| Formula | Symmetry | Case | Method | Remark | Result | experiment |
|---|---|---|---|---|---|---|
| PtGe2 | Pnnm | (010) surface, 15.5 Å film | DFT (LDA) | - | WF 4.82 eV | - |
| (010)-oriented Zn3MgO4 surface | Amm2, no. 38 | 11.9 Å thin film | DFT-PBE | doubtful: the gap is so narrow that the bands may be crossed or inverted | calculated lowest direct band-gap energy E_dir 0.097 eV | Zn3MgO4 (alloy, P63mc): band gap = 3.83 eV (film, optical absorption) |
| Hf4PtS8Se2 | - | sheet | RPBE | - | electron affinity (EA) 4.92 eV | - |
| SnF4 | I4/mmm, no. 139 | 2D sheet, 4 layers thick | HSE06@PBE | - | electron affinity (EA) 6.78 eV | - |
| MoRu3 | P63/mmc | neutral Mo vacancy, 24-atom cell, Mo-rich | r2SCAN+D3(BJ)-ATM | doubtful: it includes the strain energy of another functional's geometry | defect formation enthalpy ΔH_f 3.50 eV | - |
| CSi3 | P3m1, no. 156 | V_Si (q = 0) (next to 3 C), cell size N_atoms = 36 | DFT-r2SCAN | - | average outward breathing displacement of the defect's nearest neighbours 0.018 Å; maximum host-atom displacement 2.089 Å | - |
| Ga2TeSe | P3m1, no. 156 | 2D sheet, 1 ML | revPBE+D3(BJ) | doubtful: it includes the strain energy of another functional's geometry | formation energy per atom -0.30 eV atom⁻¹ | - |
| GeSi2C2Sn | P3m1 | - | DFT-PBE | - | a-axis lattice constant 3.523 Å; c 8.817 Å | - |